First-principles data

hybrid DFT (HSE06) run on TaP4 (C2/c, no. 15) finished: volume = 17.0 Å³ per atom
EAM (force field) run on ZrNiCuAl (F-43m, no. 216), (001) in-plane biaxial strain of -0.75% finished: volume = 15.0 Å³ per atom
DFT (r2SCAN) run on CdZn2S3 (I-4m2) finished: volume = 21.4 Å³ per atom
DFT (LDA) run on RbScC2O6 (R-3, no. 148) finished: volume = 12.7 Å³ per atom
BEEF-vdW run on HgAlSI (P3m1) finished: volume = 34.6 Å³ per atom
MACE-MPA-0 (machine-learned potential) run on SiGeO4 (C2/c) finished: volume = 13.0 Å³ per atom
HISS run on VTa4HfC6 (P-3m1, no. 164) finished: volume = 10.7 Å³ per atom
DFT (r2SCAN) run on Si2N2O (Cmc21), +0.8% biaxial strain in the (100) plane finished: volume = 12.0 Å³ per atom [measured: unstrained Si2N2O (Cmc21): volume 11.70 Å³/atom (diffraction)]
DFT (PBEsol) run on CsKBr2 (R-3m), at 3 GPa finished: volume = 34.8 Å³ per atom
DFT (PBEsol) run on Y4Sn3Ge (Cm, no. 8) finished: volume = 25.5 Å³ per atom
optPBE-vdW run on AuCu2PS4 (I-42m, no. 121) finished: volume = 19.1 Å³ per atom
DFT (r2SCAN) run on Mg2NiAu3 (R-3m, no. 166) finished: volume = 17.4 Å³ per atom
PET-OMat-S (machine-learned potential) run on Au3Sn6BiSb2 (C2/m, no. 12), +0.75% [001] uniaxial strain finished: volume = 26.9 Å³ per atom
HSEsol run on Ti6ZnSi (Pm-3, no. 200) finished: volume = 15.3 Å³ per atom
DFT (r2SCAN) run on cubic calcium hexafluorozirconate (Fm-3m, no. 225) finished: volume = 19.4 Å³ per atom
hybrid DFT (HSE06) run on BaMgAg2Au (Imm2, no. 44) finished: volume = 25.6 Å³ per atom